At the r²SCAN+rVV10 level, Cr2(SO4)3 in R-3 shows a calculated min. direct gap of 3.00 eV. According to r2SCAN meta-GGA, Rb2CuCl4 in No. 64 has a lattice parameter a of 15.665 Å, a b of 7.148 Å and a c lattice constant of 7.148 Å. As measured, it has a = 15.54 Å (295 K, neutron powder diffraction, on the paper's own axes). According to DFT (PBEsol), fcc Ir in Fm-3m has a lattice parameter a of 3.830 Å. In experiments on Ir (Fm-3m), a = 3.839 Å. At the rev-vdW-DF2 level, marcasite FeTe2 in No. 58 shows a heat of formation of -0.20 eV per atom. As measured, it has a formation enthalpy of -17.3 kcal/mol, or -0.25 eV/atom (ε, 298 K).